Computed values

PtTe [#166], (11-20) face, 6.0 Å slab by DFT-LDA -> work function Φ 4.84 eV
CoNiGeSi [P21], (001) surface, 4.5 Å film by DFT (PBE) -> work function Φ 4.40 eV
In [#194], (10-10) face, 11.6 Å slab by DFT (PBEsol) -> work function Φ 3.89 eV [experimental value: In (tetragonal, In type, I4/mmm): work function = 4.08 eV]
FeSi, (001) slab, t ≈ 9 Å, outermost Fe atoms replaced with Ru by DFT (PBEsol) -> work function Φ 4.54 eV
NbMo2 [Fmmm], (100) surface, 4.8 Å film by DFT (r2SCAN) -> work function Φ 3.87 eV
B20 RhSi, (001) face, 4.7 Å slab by hybrid DFT (HSE06) -> work function Φ 4.80 eV
YCl, S substituting for Cl in a sheet, 25% S by DFT (r2SCAN) (remark: doubtful) -> work function Φ 3.80 eV
FeSe [#129], two-dimensional structure, 3 ML by rev-vdW-DF2 (remark: doubtful) -> work function Φ 4.58 eV [experimental value: FeSe (P4/nmm): work function = 5.05 eV (on the (001) face, by laser photoemission, on a cleaved crystal)]
GeSiC [#44], (010) face, 5.1 Å slab by PBE+D3(BJ) -> work function Φ 5.07 eV
Bi2In2As3Br3, neutral vacant bromine site (Va_Br) (site 3 of 3) in a sheet, 20-atom supercell by DFT-LDA (remark: doubtful) -> work function Φ 4.92 eV
MnP-type PdSi [#62], (100) face, 11.2 Å slab by DFT (PBE) -> work function Φ 4.85 eV
CoI2 [#164], two-dimensional structure, 2 ML by DFT-LDA (remark: doubtful) -> work function Φ 4.55 eV